DFT results

β-NaFeO2-type magnesium silicon nitride, under uniaxial strain of +2% in the [100] direction, other dimensions fixed / DFT-PBE / mean distance to the nearest neighbour 1.845 Å / shortest distance from Mg to its first shell of neighbours 2.095 Å / longest distance from Mg to its first shell of neighbours 2.149 Å
rhombohedral chromium(III) chloride, uniaxially strained by -0.75% along [11-20] / r2SCAN+rVV10 / magnetic moment 0.75 μB/atom [experiment: unstrained CrCl3 (R-3): saturation moment per atom 0.72 μB (in a saturating field, magnetometry)]
Ge5 Hf1 N8 (Pm) / DFT-r2SCAN / computed band gap 1.82 eV
Al10 Ta1 W1 (P312) / EAM (force field) / lowest optical phonon at the zone centre (negative if imaginary) 36.00 cm⁻¹
Mo1 Re1 Se4 (P-6m2) / PBE+D3(BJ) / volume 19.4 Å³/atom
Bi1 Cl2 Cu1 S1 (Cmcm), uniaxially strained by -1% along [010] / DFT-PBE / longest distance from Bi to its first shell of neighbours 3.219 Å / mean transverse strain 0.247 %
Al1 As1 In1 P1 (Pmn2$_1$) / PET-OMat-S (machine-learned potential) / formation energy -0.37 eV/atom
C4 Cr1 Ti2 V1 (C2/m), +1.6% biaxial strain parallel to (100) / MACE-MPA-0 (machine-learned potential) / energy relative to the unstrained cell 7.843 meV/atom / mean in-plane stress, positive in tension 8.375 GPa
PtCo3Ge2Si2 (Pm) / DFT-PBEsol / volume 12.9 Å³/atom
InGa2AlO6 (Cm) / RPBE / computed smallest direct gap 2.278 eV
elpasolite (dipotassium sodium hexafluoroaluminate), +1% biaxial strain parallel to (111) / PBE+D3(BJ) (remark: doubtful) / hole mass (harmonic mean over directions) 3.760 m_e
CoSb3 (Im-3), +0.5% uniaxial strain along [111] / DFT-PBE (remark: doubtful: the gap is so narrow that the bands may be crossed or inverted) / computed band gap 0.13 eV [experiment: CoSb3 (Im-3): band gap 0.04 eV (from Shubnikov-de Haas data, p-type)]
Cl3 P1 Y2 (P4/mmm), uniaxially strained by +1% along [110] / DFT-PBEsol / mean transverse strain -0.226 %
Al1 In1 Sb2 (P-4m2), uniaxially strained by +0.5% along [100] / PBE+D3(BJ) / electron effective mass 0.04 m_e
zinc telluride (ZnTe) / DFT-PBE (remark: doubtful) / static dielectric constant 11.9 [experiment: static permittivity 10.4 (cubic, 300 K)]
Al1 Ga1 N1 P1 (Pmm2), -1% biaxial strain parallel to (001) / DFT-PBE / lattice constant a 3.475 Å / lattice constant b 3.537 Å / lattice constant c 5.000 Å / density 3.828 g/cm³ / mean distance to the nearest neighbour 2.076 Å / shortest distance from P to its first shell of neighbours 2.286 Å
C1 Hf4 N3 (Cmmm), +3% biaxial strain parallel to (100) / PET-OMAD-S (machine-learned potential) / energy relative to the unstrained cell 31.01 meV/atom / mean in-plane stress, positive in tension 13.83 GPa
Ba1 Eu2 Ir4 Si16 (I4/mmm) / PBE+U / magnetic moment 0.59 μB/atom
Se10 Sn2 Ti2 W1, 2D sheet / DFT-r2SCAN / density of states within about 0.2 eV of the Fermi level 0.342 states/eV per atom
TiO2(B) (C2/m) / DFT-PBEsol / hole mass (harmonic mean over directions) 3.658 m_e [experiment: TiO2 (anatase, I41/amd): hole mass 0.8 m_e]
titanium orthosilicate (TiSiO$_4$) (C2), uniaxially strained by +3% along [001] / DFT-r2SCAN / energy relative to the unstrained cell 2.401 meV/atom / uniaxial stress, positive in tension 0.992 GPa
Ba1 C2 Mg1 O6 (R-3m), under biaxial strain of +2.25% in the (10-10) plane, other dimensions fixed / RPBE / computed smallest direct gap 4.255 eV
ZrOS (F-43m) / SCAN / computed smallest direct gap 1.954 eV
O6 Pb2 Sn1 Ti1 (Amm2), shear strain of +2.25% between the [001] and [010] directions / DFT-PBE (remark: doubtful) / hole mass (harmonic mean over directions) 0.725 m_e
Ba3 O9 Ti2 Zr1 (P4mm) / DFT-PBEsol (remark: doubtful) / hole mass (harmonic mean over directions) 1.401 m_e
Nb1 O4 Ta1 (Cmmm) / DFT-PBEsol / density of states within about 0.2 eV of the Fermi level 0.471 states/eV per atom
Ag1 Cr1 O3 Rb1 (Pnma) / PBE+U / formation energy -1.55 eV/atom
cubic perovskite lead zirconate, at a pressure of 4 GPa / CHGNet 0.3.0 (machine-learned potential) / volume 14.6 Å³/atom [experiment: PbZrO3 (Pbam) at ambient pressure: volume 14.27 Å³/atom (100 K, diffraction)]
Al1 Ga1 O6 Rb6 (Cm), under biaxial strain of -3.6% in the (001) plane, other dimensions fixed / HSE06@PBE / computed band gap 4.35 eV
Li1 Na1 Nb2 O6 (R3), uniaxially strained by +3% along [0001] / DFT-PBE / hole mass (harmonic mean over directions) 2.886 m_e / energy relative to the unstrained cell 4.788 meV/atom / uniaxial stress, positive in tension 4.610 GPa
S1 Se1 Sn2 (R-3m) / DFT-PBE / elastic constant C44 43.68 GPa / Poisson's ratio (Hill average) 0.256 / longitudinal speed of sound in a polycrystal 4.067 km/s / transverse speed of sound in a polycrystal 2.330 km/s / elastic Debye temperature 258.8 K
Mo1 Nb1 Si8 Ti2 Zr4 (Cm), uniaxially strained by -2.4% along [010] / DFT-PBE / density of states within about 0.4 eV of the Fermi level 0.488 states/eV per atom / energy relative to the unstrained cell 5.578 meV/atom / uniaxial stress, positive in tension -4.479 GPa